Computed values

Compound & Space group & Method & Result & measured \\
\hline
ReLiO$_{4}$ & P1 & PBE & calculated lowest direct bandgap 4.14 eV & - \\
AlSrLiP$_{2}$ & I-4m2 & r²SCAN & density ρ 3.08 g cm⁻³; decomposition energy (negative if stable) 78 meV/atom; cohesive energy per atom 3.77 eV atom⁻¹ & - \\
Mn$_{4}$NaO$_{8}$ & I4/m & r²SCAN+U & E$_{f}$ -1.92 eV atom⁻¹ & - \\
MnZnY$_{2}$O$_{6}$ & P2$_{1}$/c & r²SCAN+U & volume per atom 11.0 Å^3/atom & - \\
Cu$_{3}$Rb$_{3}$P$_{2}$ & R-3m & r²SCAN & E$_{f}$ -0.38 eV atom⁻¹ & - \\
BiCaF$_{7}$ & Imma & HSE06 & calculated VBM–CBM gap 4.22 eV & - \\
CrMnLiO$_{4}$ & Imma & r²SCAN+U & density ρ 4.30 g cm⁻³; decomposition energy (negative if stable) -32 meV/atom & - \\
Cs4BiSbCl12 & R-3m & r²SCAN+rVV10 & volume per atom 31.6 Å^3/atom & - \\
FeF$_{2}$ & C2/m & r²SCAN+U & E$_{f}$ -2.46 eV atom⁻¹ & FeF2 (rutile type, P42/mnm): formation enthalpy -705.8 kJ/mol (298 K) \\
Mg$_{2}$GeTeBr$_{4}$ & P-3m1 & HSE06 with spin-orbit coupling & direct–fundamental bandgap difference ΔE$_{g}$ in HSE06 with SOC 0.61 eV & - \\
NaVO(PO4) & P21/c & r²SCAN & E$_{f}$ -2.56 eV atom⁻¹ & - \\
GaMgCe & P-62m & r²SCAN & volume per atom 24.8 Å^3/atom & volume 24.79 Å³/atom (diffraction) \\